First-principles data

At the HSE06 level, the Au_{Si} defect in stishovite (SiO₂) (P4₂/mnm) (1 out of 16) shows a calculated largest eigenvalue gap in the neighborhood of the Fermi level of 3.350 eV, a calculated energy of the lowest unoccupied state relative to the highest occupied state of 2.286 eV, a net magnetic moment of the simulation cell (spin only) of 1 μB and a largest on-site spin moment of 0.474 μB. In experiments on undoped SiO2 (P42/mnm), the optical gap is 8.75 eV (single crystal, 290 K, optical absorption threshold).
According to r2SCAN+D3(BJ), C substituting for N (next to 4 Ga and 2 Sc) in Sc2Ga2AlN5 (C2/m) (1 in 15) has a calculated largest eigenvalue gap in the neighborhood of the Fermi level of 1.714 eV and a calculated energy of the lowest unoccupied state relative to the highest occupied state of 0.000 eV.